Crystal & Space group & Case & Functional & Result & experiment \\
\hline
ordered Al$_{0.5}$Ga$_{0.5}$N & P3m1 & - & GGA-PBE & volume 11.2 Å3/atom & - \\
Al$_{2}$PBr & P-6m2 & pressurized to 4 GPa & PBE0 & calculated band gap E$_{g}$ 0.00 eV & - \\
ferroelectric NaNO$_{2}$ & - & under uniaxial strain of +1% in the [010] direction & GGA-PBE & calculated minimum direct energy gap 2.606 eV & unstrained NaNO2 (Imm2): optical gap = 3.14 eV (293.15 K, optical absorption edge) \\
sinoite (Si$_{2}$N$_{2}$O) & - & (010)-plane biaxial strain: +3%, cell clamped out of plane & GGA-PBE & directionally averaged hole effective mass (harmonic mean) 1.907 m_e; mean in-plane stress (negative in compression) 11.04 GPa & - \\
InAlGa2O6 & R3, #146 & - & r²SCAN & calculated band gap E$_{g}$ 3.06 eV & - \\
SnGe$_{2}$SiO$_{8}$ & Cmm2 & - & HSE06@PBE & calculated band gap E$_{g}$ 3.62 eV & - \\
Cs2PdI6 & #225 & constrained to the Rb2PdI6 lattice & GGA-PBEsol & mean distance to the closest neighbouring atom 2.954 Å; mean Cs-site bond distance (CN = 12) 3.905 Å & - \\
ordered Ge$_{0.1875}$Si$_{0.8125}$ & Cm & under uniaxial strain of -2% in the [100] direction & Tersoff (force field) & volume 20.2 Å3/atom & - \\
Mg3Si2GeN6 & P31m & - & MACE-MPA-0 (machine-learned potential) & lowest optical-branch frequency at the BZ center (negative for an imaginary mode) 153.8 cm^-1 & - \\
HfSiC$_{2}$ & Pm & - & r²SCAN & mean Hf-site bond distance (CN = 4) 2.196 Å & - \\
CaCo2O4 & Fd-3m & - & HSE03 & calculated band gap E$_{g}$ 3.91 eV & - \\
GePb3C3Sn & Pmm2 & -2.25% uniaxial strain along [100] & MACE-MPA-0 (machine-learned potential) & volume 20.5 Å3/atom & - \\
VN & Fm-3m & with the lattice vectors of NbN & GGA-PBE & N(E) within ~0.2 eV of E$_{F}$ 1.210 states/eV per atom & - \\
FePdB2 & Amm2 & - & GGA-PBE & volume 9.3 Å3/atom & - \\
4H-SiC & - & ε$_{biax}$ = -1% in the (11-20) plane & GFN1-xTB (tight binding) & volume 11.1 Å3/atom & unstrained SiC (27-layer polytype, R3m): volume = 10.34 Å³/atom (diffraction) \\
GaInSeTe & R3m & ε$_{biax}$ = -3% in the (0001) plane & PBE+D3(BJ) & a-axis length 3.938 Å; c-axis lattice parameter 25.36 Å; mass per unit volume 5.723 g/cm3; mean distance to the closest neighbouring atom 2.628 Å; minimum first-shell distance around Se 2.643 Å; maximum distance from Se to its first-shell neighbors 2.643 Å & - \\
10H-ZnS & - & under uniaxial strain of -3% in the [1-100] direction & Stillinger-Weber (force field) & volume 19.7 Å3/atom & unstrained ZnS (10-layer polytype, P63mc): volume = 19.76 Å³/atom (diffraction) \\
Pb$_{3}$NiY & Cmmm & - & GGA-PBEsol & volume 25.2 Å3/atom & - \\
CsBiO3 & Pm-3m & -1.6% uniaxial strain along [001] & LDA & E$_{strain}$ 2.794 meV atom⁻¹; applied uniaxial stress (σ > 0 for tension) -3.421 GPa & - \\
In2CN & P4/mmm & - & PET-MAD-S 1.6 (machine-learned potential) & bulk modulus K 158 GPa & - \\
1T-MnTe$_{2}$ & - & - & LDA & N(E) within ~0.2 eV of E$_{F}$ 0.772 states/eV per atom; mean magnitude of the group velocity on the Fermi surface 3.211 10⁵ m/s; spin polarisation near the Fermi level -52.01 %; maximum spin magnetic moment on a single atom 2.246 μB; energy difference ΔE with respect to the Pa-3 phase -8.22 meV atom⁻¹ & MnTe2 (Pa-3): ordered moment = 4.28 μB (for Mn, 4 K, neutron diffraction) \\
Cu2BrI & R3m & - & PET-OMat-S (machine-learned potential) & lowest optical-branch frequency at the BZ center (negative for an imaginary mode) 28.74 cm^-1 & - \\
Al$_{2}$InPAs$_{2}$ & I-4m2 & - & HSE06@PBE & calculated band gap E$_{g}$ 1.99 eV & - \\
stishovite (SiO$_{2}$) & P4$_{2}$/mnm & pressurized to 6 GPa & BKS (force field) & volume 7.5 Å3/atom & SiO2 (P42/mnm) at ambient pressure: volume = 7.77 Å³/atom (diffraction) \\